Formula & Symmetry & Case & observed & Method & Remark & Result \\
\hline
Al$_3$Cu$_2$Pd & P4/mmm & (001) in-plane biaxial strain of +1.6%, no out-of-plane cell relaxation & - & HSE06 & - & density of states within about 0.2 eV of the Fermi energy 0.181 states/eV per atom \\
Zn$_3$Ni$_4$Fe & P4/mmm & (001) in-plane biaxial strain of +2%, no out-of-plane cell relaxation & - & PBEsol & - & density of states within about 0.2 eV of the Fermi energy 0.553 states/eV per atom; DOS spin polarization near E$_F$ -34.45 %; largest local spin magnetic moment μ$_{spin}$ 2.685 μ_B; MAE per atom (> 0 for easy axis) 0.008 meV atom⁻¹; MAE per unit volume (positive for easy-axis anisotropy) 0.114 MJ/m³; atomic orbital magnetic moment (most magnetic element) 0.066 μ_B \\
GaLu$_4$Mg$_3$ & P4/mmm & cell parameters taken from Mg$_3$Y$_4$Ga & - & r2SCAN & - & density of states within about 0.2 eV of the Fermi energy 0.755 states/eV per atom \\
FeLaMg$_2$Ba & P4/mmm & - & - & AM05 & - & density of states within about 0.2 eV of the Fermi energy 0.892 states/eV per atom \\
PbZn$_2$AuBa & I4mm & cell parameters taken from BaAuZn$_2$Ge & - & PBEsol & - & density of states within about 0.2 eV of the Fermi energy 0.372 states/eV per atom; Voigt–Reuss–Hill shear modulus 25.06 GPa; Hill-averaged Young's modulus 69.62 GPa; single-crystal elastic constant C11 155.8 GPa; single-crystal elastic constant C12 59.74 GPa; single-crystal elastic constant C13 94.19 GPa \\
AlCuAg$_2$ & P4/mmm & - & - & SCAN+rVV10 & - & density of states within about 0.2 eV of the Fermi energy 0.275 states/eV per atom; mean Fermi velocity ⟨v$_F$⟩ 11.84 10⁵ m/s \\
RuRh2Al3 & P-3m1 & on the lattice of RuNi2Al3 & - & HSE06 & - & density of states within about 0.2 eV of the Fermi energy 0.152 states/eV per atom \\
NbIr2 & Cmcm & on the lattice of CrIr2 & - & r2SCAN & - & density of states within about 0.2 eV of the Fermi energy 0.682 states/eV per atom \\
Na4Si3Ge & Pmm2 & - & - & r2SCAN & - & density of states within about 0.2 eV of the Fermi energy 0.256 states/eV per atom \\
TaNb$_2$N$_3$ & I4/mmm & - & - & PBEsol & - & density of states within about 0.2 eV of the Fermi energy 0.446 states/eV per atom \\
Ti$_{2}$CoRuSi$_{2}$ & R3m & - & - & MN15-L & - & density of states within about 0.2 eV of the Fermi energy 0.594 states/eV per atom \\
MoIr3 & P63/mmc & +3% uniaxial strain along [1-100] & - & WC & - & density of states within about 0.2 eV of the Fermi energy 0.627 states/eV per atom \\
AuTa$_4$C$_2$As & P-6m2 & biaxially strained by -0.8% in the (0001) plane & - & r2SCAN+rVV10 & doubtful: the average over energy may be far from the value at the Fermi level itself, and can even change the other way & density of states within about 0.2 eV of the Fermi energy 0.354 states/eV per atom \\
Nb$_2$NiS$_4$Se$_2$ & C2/m & under +3.6% shear between [001] and [010] & - & HSE06+D3(BJ) & - & density of states within about 0.2 eV of the Fermi energy 0.140 states/eV per atom \\
In$_2$Sr$_6$O & Fm-3m & under uniaxial strain of -0.5% in the [111] direction & - & MS-B86bl & - & density of states within about 0.2 eV of the Fermi energy 1.150 states/eV per atom \\
TiMo$_2$SiC$_4$ & P3m1 & - & - & PBEsol & - & density of states within about 0.2 eV of the Fermi energy 0.514 states/eV per atom; Voigt–Reuss–Hill shear modulus 53.55 GPa; Hill-averaged Young's modulus 148.2 GPa; single-crystal elastic constant C11 297.4 GPa; single-crystal elastic constant C12 156.4 GPa; single-crystal elastic constant C13 166.7 GPa \\
Ni6Cu2Zn & Fmmm & - & - & HSE06 & doubtful: the cell isn't fully relaxed & density of states within about 0.2 eV of the Fermi energy 0.343 states/eV per atom; DOS spin polarization near E$_F$ -25.41 %; largest local spin magnetic moment μ$_{spin}$ 0.825 μ_B \\
Sr2LiAgIn4Si2 & Amm2 & - & - & r2SCAN+SOC & - & density of states within about 0.2 eV of the Fermi energy 0.197 states/eV per atom \\
HfCrN & P4/nmm & +1% uniaxial strain along [001] & - & rMS-RPBEl & - & density of states within about 0.2 eV of the Fermi energy 0.488 states/eV per atom; strain energy 1.022 meV atom⁻¹; σ$_{uniaxial}$ (tensile > 0) 3.377 GPa \\
Ni$_2$TiSi$_6$ & P-3m1 & biaxially strained by -1% in the (0001) plane & - & PBEsol & - & density of states within about 0.2 eV of the Fermi energy 0.391 states/eV per atom; strain energy 2.967 meV atom⁻¹; average in-plane normal stress (+ tensile, − compressive) -3.243 GPa \\
TiMoNiRu5 & Pmm2 & - & - & r2SCAN-L & - & density of states within about 0.2 eV of the Fermi energy 0.899 states/eV per atom \\
PdNiYb$_2$Sb$_2$ & P-4m2 & - & - & PBEsol & doubtful: the average over energy may be far from the value at the Fermi level itself, and can even change the other way & density of states within about 0.2 eV of the Fermi energy 4.519 states/eV per atom \\
C15 Fe$_2$Zr & Fd-3m & biaxially strained by -1% in the (001) plane & Fe2Zr (Fd-3m): ordered moment = 2.11 μB (for Fe, leaving out a diffuse negative magnetisation, at 4.2 K, by polarised neutron diffraction, on a single crystal) & AM05 & - & density of states within about 0.2 eV of the Fermi energy 0.897 states/eV per atom; DOS spin polarization near E$_F$ -14.95 %; largest local spin magnetic moment μ$_{spin}$ 1.671 μ_B \\
Mn$_6$Si$_3$Ge & R3m & under 3 GPa pressure & - & PBEsol & - & density of states within about 0.2 eV of the Fermi energy 0.941 states/eV per atom; DOS spin polarization near E$_F$ 62.59 %; largest local spin magnetic moment μ$_{spin}$ 0.982 μ_B \\
AlB2-type tantalum diboride & P6/mmm & biaxially strained by +3% in the (10-10) plane & - & PBEsol+SOC & - & density of states within about 0.2 eV of the Fermi energy 0.361 states/eV per atom; mean Fermi velocity ⟨v$_F$⟩ 8.012 10⁵ m/s \\
AlGa$_2$Ni$_4$Lu & R-3m & - & - & r2SCAN & - & density of states within about 0.2 eV of the Fermi energy 0.452 states/eV per atom \\
Ni2AgCu5 & Pmm2 & -3% uniaxial strain along [100] & - & HISS & - & density of states within about 0.2 eV of the Fermi energy 0.273 states/eV per atom; strain energy 4.424 meV atom⁻¹; σ$_{uniaxial}$ (tensile > 0) -3.526 GPa \\
Cd$_2$ZnRh$_4$Fe & P4/mmm & cell parameters taken from FeRh$_4$ZnIn$_2$ & - & PBEsol & - & density of states within about 0.2 eV of the Fermi energy 0.723 states/eV per atom; DOS spin polarization near E$_F$ 7.83 %; largest local spin magnetic moment μ$_{spin}$ 3.209 μ_B; MAE per atom (> 0 for easy axis) -0.038 meV atom⁻¹; MAE per unit volume (positive for easy-axis anisotropy) -0.420 MJ/m³; atomic orbital magnetic moment (most magnetic element) 0.081 μ_B \\
MnCr2Co3 & C2/m & - & - & HSE06 & - & density of states within about 0.2 eV of the Fermi energy 0.562 states/eV per atom \\
AlCoFe$_2$C & P4/mmm & - & - & r2SCAN & - & density of states within about 0.2 eV of the Fermi energy 0.506 states/eV per atom; DOS spin polarization near E$_F$ -36.42 %; largest local spin magnetic moment μ$_{spin}$ 2.114 μ_B \\
MnFePtNi5 & Amm2 & +3% uniaxial strain along [100] & - & BLYP & - & density of states within about 0.2 eV of the Fermi energy 0.752 states/eV per atom; DOS spin polarization near E$_F$ -35.26 %; largest local spin magnetic moment μ$_{spin}$ 3.318 μ_B \\
AlInS$_3$ & Pm-3m & - & - & LAK & doubtful & density of states within about 0.2 eV of the Fermi energy 0.922 states/eV per atom \\